Gd₂Ba₃P₄S₁₆ (No. 60)
functional: r²SCAN0
spin moment at the Gd site: 7.02 Bohr magnetons

GdSi (No. 62)
functional: r²SCAN+rVV10
spin moment at the Gd site: 7.20 Bohr magnetons

Rh₂GdSi₂ (No. 139)
functional: BLYP
spin moment at the Gd site: 6.98 Bohr magnetons

Gd3Ga5O12 (Ia-3d)
functional: rev-vdW-DF2
spin moment at the Gd site: 6.83 Bohr magnetons

ScGdS₃ (No. 62)
functional: r²SCANh
spin moment at the Gd site: 7.00 Bohr magnetons

Gd₅Si₃ (No. 193)
functional: DFT (PBEsol)
spin moment at the Gd site: 7.12 Bohr magnetons

GdNO₅H₂ (No. 4)
functional: r²SCAN+D4
spin moment at the Gd site: 6.89 Bohr magnetons

perovskite ScGdO₃
functional: PBE0
spin moment at the Gd site: 6.86 Bohr magnetons

Ca4GdO(BO3)3 (Cm)
functional: DFT (PBE)
spin moment at the Gd site: 6.78 Bohr magnetons

cubic Gd₂O₃
functional: DFT (PBE)
spin moment at the Gd site: 6.79 Bohr magnetons

GdPd (Cmcm)
functional: HSE06 hybrid DFT
spin moment at the Gd site: 7.11 Bohr magnetons

FeGdO₃ (No. 62)
functional: revPBE+D3
spin moment at the Gd site: 6.78 Bohr magnetons
spin moment at the Fe site: 3.55 Bohr magnetons

scheelite GdLiF₄
functional: HSE06 hybrid DFT
spin moment at the Gd site: 6.88 Bohr magnetons

InGdBa₂Se₅ (No. 36)
functional: r2SCAN meta-GGA
spin moment at the Gd site: 6.98 Bohr magnetons

hcp Gd (No. 194)
functional: r²SCANh
spin moment at the Gd site: 7.61 Bohr magnetons
expt.: ordered moment = 6.44 μB (single crystal, for Gd, local 4f moment by spin density integration, below saturation at unstated measurement temperature, excludes conduction electron polarization, polarized neutron diffraction)

cubic Laves phase Rh₂Gd
functional: vdW-DF2
spin moment at the Gd site: 6.97 Bohr magnetons

CdGdCsSe₃ (No. 63)
functional: PBE0
spin moment at the Gd site: 7.01 Bohr magnetons

ZnGdCsTe₃ (No. 63)
functional: vdW-DF2
spin moment at the Gd site: 6.88 Bohr magnetons

orthorhombic AlGdO₃
functional: r²SCAN+rVV10
spin moment at the Gd site: 6.86 Bohr magnetons
expt.: ordered moment = 6.1 μB (for Gd, below 0.83 of the Néel temperature, neutron diffraction)

NiGd (No. 63)
functional: revPBE+D3
spin moment at the Gd site: 6.97 Bohr magnetons
spin moment at the Ni site: 0.04 Bohr magnetons
expt.: ordered moment = 0.12 μB (for Ni, roughly, spin and orbital parts together, opposite to the Gd moments, at 25 K, by x-ray magnetic circular dichroism, on a polycrystal)

cubic Laves phase Al₂Gd
functional: vdW-DF3-opt2
spin moment at the Gd site: 7.14 Bohr magnetons

GdN (Fm-3m)
functional: rev-vdW-DF2
spin moment at the Gd site: 6.86 Bohr magnetons
expt.: GdN (Fm-3m): ordered moment = 7 μB (film, 79.4 nm, for Gd, SQUID saturation magnetisation)

tetragonal GdC₂
functional: DFT (PBEsol)
spin moment at the Gd site: 6.81 Bohr magnetons

GdFe₃B₄O₁₂ (No. 155)
functional: vdW-DF2
spin moment at the Gd site: 6.82 Bohr magnetons
spin moment at the Fe site: 3.78 Bohr magnetons

GdIn3 (Pm-3m)
functional: r2SCAN meta-GGA
spin moment at the Gd site: 7.21 Bohr magnetons

GdCd₄O₁₀B₃ (No. 8)
functional: rev-vdW-DF2
spin moment at the Gd site: 6.78 Bohr magnetons

C15 Fe₂Gd (No. 227)
functional: HSEsol
spin moment at the Gd site: 7.74 Bohr magnetons
spin moment at the Fe site: 2.90 Bohr magnetons

InGdBa₂Te₅ (No. 36)
functional: vdW-DF2
spin moment at the Gd site: 6.89 Bohr magnetons

GdB6 (Pm-3m)
functional: PBE0
spin moment at the Gd site: 7.07 Bohr magnetons
expt.: ordered moment = 6.9 μB (for Gd, by neutron diffraction)

C15 Ir₂Gd
functional: revPBE+D3
spin moment at the Gd site: 6.98 Bohr magnetons

HgGdCsSe₃ (No. 63)
functional: DFT (PBE)
spin moment at the Gd site: 6.88 Bohr magnetons

MnGdO₃ (No. 62)
functional: HSE06+D3
spin moment at the Gd site: 6.86 Bohr magnetons
spin moment at the Mn site: 3.28 Bohr magnetons